{"compound": "(Na, In)-codoped w-ZnO with Na on 25% and In on 25% of cation sites", "system": "zero pressure, one Zn24Na12In12O48 SQS", "method": "hybrid DFT (HSE06)", "remark": "not checked against measurements", "unit-cell parameter a [angstrom]": 3.434, "c-axis lattice parameter [angstrom]": 5.297}
{"compound": "perovskite BaZrO3 with 2 Y for Zr and 1 O vacancy in 8 formula units", "system": "lowest arrangement found, stress-free, space group Pmm2, pseudocubic axes a ≤ b ≤ c", "method": "DFT (PBEsol)", "remark": "not checked against measurements", "cell parameter a [angstrom]": 4.181, "unit-cell dimension b [angstrom]": 4.209, "c-axis lattice constant [angstrom]": 4.232, "volume per formula unit [Å3]": 74.48, "average bond angle at anions shared by neighboring octahedra [°]": 167.7}
{"compound": "(Sr, Hf) co-substituted perovskite BaTiO3 (2 Sr on Ba sites and 2 Hf on Ti sites per 8 formula units)", "system": "stress-free SQS, one configuration, sp. gr. Cm, pseudocubic c ≥ b ≥ a", "method": "r2SCAN+rVV10", "remark": "not checked against measurements", "cell parameter a [angstrom]": 4.008, "unit-cell dimension b [angstrom]": 4.008, "c-axis lattice constant [angstrom]": 4.078, "volume per formula unit [Å3]": 65.50, "average bond angle at anions shared by neighboring octahedra [°]": 173.2, "maximum deviation from 90° of the angles between lattice vectors [°]": 0.2}
{"compound": "delafossite CoPtO2", "method": "RPBE", "a-axis lattice constant [angstrom]": 2.8807, "c-axis lattice parameter [angstrom]": 18.0093, "expt.": "a = 2.82, c = 17.8 Å (delafossite)"}
{"compound": "orthorhombic ZrSi2", "space_group": "Cmcm, no. 63", "system": "C49 phase, c < a < b setting", "method": "DFT (r2SCAN)", "a-axis lattice constant [angstrom]": 3.686, "unit cell dimension b [angstrom]": 14.869, "c-axis lattice parameter [angstrom]": 3.666, "expt.": "a = 3.706, b = 14.735, c = 3.672 Å (diffraction, on the paper's own axes)"}
{"compound": "perovskite-phase SrHfO3 with 1 lanthanum and 1 lithium co-substituted for strontium in every 8 formula units", "system": "Pm-symmetry configuration, lowest in energy of those found, stress σ = 0, pseudocubic directions with c ≥ b ≥ a", "method": "DFT (PBEsol)", "remark": "not checked against measurements", "cell parameter a [angstrom]": 4.054, "unit-cell dimension b [angstrom]": 4.059, "c-axis lattice constant [angstrom]": 4.060, "volume per formula unit [Å3]": 66.80, "average bond angle at anions shared by neighboring octahedra [°]": 154.3, "maximum deviation from 90° of the angles between lattice vectors [°]": 0.8}
{"compound": "HfSi2", "space_group": "Cmcm", "system": "C49 structure, axes c < a < b", "method": "RPBE", "a-axis lattice constant [angstrom]": 3.704, "unit cell dimension b [angstrom]": 14.720, "c-axis lattice parameter [angstrom]": 3.676}
{"compound": "polar orthorhombic (Pca21) ZrO2 with Zn on 6.25% of the cation sites and W on 6.25% of the cation sites", "system": "stress-free, one quasi-random Zr28Zn2W2O64 cell", "method": "r2SCAN+rVV10", "remark": "not checked against measurements", "unit-cell parameter a [angstrom]": 5.263, "cell length b [angstrom]": 5.037, "c-axis lattice parameter [angstrom]": 5.069}
{"compound": "N-substituted o-Hf0.5Zr0.5O2 (Pca2₁, polar) with N on 3.12% of anion sites and compensating vacancies on 1.56% of O sites", "system": "(111) film, -2% epitaxial strain, one Hf16Zr16O61N2 SQS supercell", "method": "DFT (LDA)", "remark": "not checked against measurements", "unit-cell parameter a [angstrom]": 5.155, "cell length b [angstrom]": 4.966, "c-axis lattice parameter [angstrom]": 5.006}
{"compound": "In/Gd co-doped rocksalt AlN with 4.17% In and 4.17% Gd on the cation sites", "system": "zero pressure, one Al44In2Gd2N48 SQS", "method": "DFT (r2SCAN)", "remark": "not checked against measurements", "unit-cell parameter a [angstrom]": 4.129}
{"compound": "polar orthorhombic (Pca21) Hf0.5Zr0.5O2 with Tm on 12.5% of the cation sites and compensating vacancies on 3.12% of the O sites", "system": "zero pressure, one Hf14Zr14Tm4O62 SQS", "method": "DFT (LDA)", "remark": "not checked against measurements", "unit-cell parameter a [angstrom]": 5.189, "cell length b [angstrom]": 5.030, "c-axis lattice parameter [angstrom]": 5.070}
{"compound": "(Y, F) co-substituted perovskite SrZrO3 (1 Y on Zr sites and 1 F on O sites per 8 formula units)", "system": "lowest-energy config. found, stress = 0, SG P1, pseudocubic a ≤ b ≤ c", "method": "DFT (LDA)", "remark": "not checked against measurements", "cell parameter a [angstrom]": 4.069, "unit-cell dimension b [angstrom]": 4.076, "c-axis lattice constant [angstrom]": 4.077, "volume per formula unit [Å3]": 67.61, "average bond angle at anions shared by neighboring octahedra [°]": 152.7, "maximum deviation from 90° of the angles between lattice vectors [°]": 0.7}
{"compound": "sphalerite-type GaN with Li and Hf occupying 2.08% and 4.17% of the cation sublattice, respectively", "system": "zero pressure, one Ga45Hf2LiN48 SQS", "method": "r2SCAN+rVV10", "remark": "not checked against measurements", "unit-cell parameter a [angstrom]": 4.510}
{"compound": "rock salt Al0.75Sc0.25N with Zn on 4.17% of the cation sites and Si on 4.17% of the cation sites", "system": "stress-free, one quasi-random Al32Sc12Si2Zn2N48 cell", "method": "DFT (LDA)", "remark": "not checked against measurements", "unit-cell parameter a [angstrom]": 4.139}
{"compound": "HfO2 (polar orthorhombic, No. 29) doped with Sc and Mo on 6.25% and 3.12% of the cation sites respectively", "system": "zero pressure, one Hf29Sc2MoO64 SQS", "method": "r2SCAN+rVV10", "remark": "not checked against measurements", "unit-cell parameter a [angstrom]": 5.229, "cell length b [angstrom]": 5.008, "c-axis lattice parameter [angstrom]": 5.039}
{"compound": "sphalerite-type AlN with Mg and W occupying 25% and 8.33% of the cation sublattice, respectively", "system": "zero pressure, one Al32Mg12W4N48 SQS", "method": "DFT (r2SCAN)", "remark": "not checked against measurements", "unit-cell parameter a [angstrom]": 4.487}